Computed values

When Sr$_{2}$AuSn in Amm2, no. 38 is calculated with MACE-MPA-0 (machine-learned potential) (remark: doubtful: it relaxed to a cell whose proportions differ from the given one's by over 8%; without LO-TO splitting), the highest-frequency Γ mode without LO–TO splitting is 120 cm-1.

When C$_{18}$H$_{8}$B$_{2}$N$_{4}$O$_{4}$ in P$\bar{1}$, no. 2 (at 1 GPa) is calculated with rVV10 (remark: without LO-TO splitting), the highest-frequency Γ mode without LO–TO splitting is 3182 cm-1.

When CO2-III in Cmce is calculated with HSE06+D3 (remark: without LO-TO splitting), the highest-frequency Γ mode without LO–TO splitting is 2452 cm-1. In experiments on CO2 (alpha-CO2 (cubic), Pa-3), the highest zone-centre phonon is 2344 cm⁻¹ (film, 65 K, infrared transmission spectroscopy).

When Hg2SiTe4 in I-42m is calculated with PBEsol (remark: without LO-TO splitting), the highest-frequency Γ mode without LO–TO splitting is 354 cm-1.

We ran PBEsol on InGa$_{3}$BP$_{5}$ in R3m, no. 160 (remark: without LO-TO splitting) and found that its highest-frequency Γ mode without LO–TO splitting is 716 cm-1.

We ran PET-OMat-S (machine-learned potential) on BaMg$_{2}$Ag$_{3}$ in P4/mmm, no. 123 (remark: without LO-TO splitting) and found that its highest-frequency Γ mode without LO–TO splitting is 217 cm-1.

When V2Al in Cmcm is calculated with PBEsol (remark: without LO-TO splitting), the highest-frequency Γ mode without LO–TO splitting is 390 cm-1.

We ran LDA on SnZnO$_{2}$ in P2$_{1}$/m, no. 11 (remark: without LO-TO splitting) and found that its highest-frequency Γ mode without LO–TO splitting is 598 cm-1.

We ran vdW-DF2 on Sr$_{2}$InBi$_{5}$ in I4/mmm, no. 139 (remark: without LO-TO splitting) and found that its highest-frequency Γ mode without LO–TO splitting is 95 cm-1.

When BeCd5Te6 in P3m1 is calculated with PBEsol (remark: without LO-TO splitting), the highest-frequency Γ mode without LO–TO splitting is 453 cm-1.

When Fe2AuPdNi4 in P4/mmm is calculated with r2SCAN (remark: without LO-TO splitting), the highest-frequency Γ mode without LO–TO splitting is 253 cm-1.

We ran MACE-MPA-0 (machine-learned potential) on La$_{2}$Ga$_{2}$ZnCd in P$\bar{3}$m1, no. 164 (remark: without LO-TO splitting) and found that its highest-frequency Γ mode without LO–TO splitting is 181 cm-1.

We ran HSE06 on Co$_{2}$AgAl in P4/mmm, no. 123 (remark: doubtful: it relaxed to a cell whose proportions differ from the given one's by over 8%; without LO-TO splitting) and found that its highest-frequency Γ mode without LO–TO splitting is 285 cm-1.

When Ti$_{6}$CuP$_{2}$ in P$\bar{6}$2m, no. 189 is calculated with PBEsol (remark: without LO-TO splitting), the highest-frequency Γ mode without LO–TO splitting is 381 cm-1.

We ran PET-MAD-S 1.6 (machine-learned potential) on RaPbCl$_{6}$ in R$\bar{3}$, no. 148 (remark: without LO-TO splitting) and found that its highest-frequency Γ mode without LO–TO splitting is 274 cm-1.

We ran vdW-DF on zinc metasilicate (ZnSiO$_{3}$) in R3c, no. 161 (remark: without LO-TO splitting) and found that its highest-frequency Γ mode without LO–TO splitting is 782 cm-1.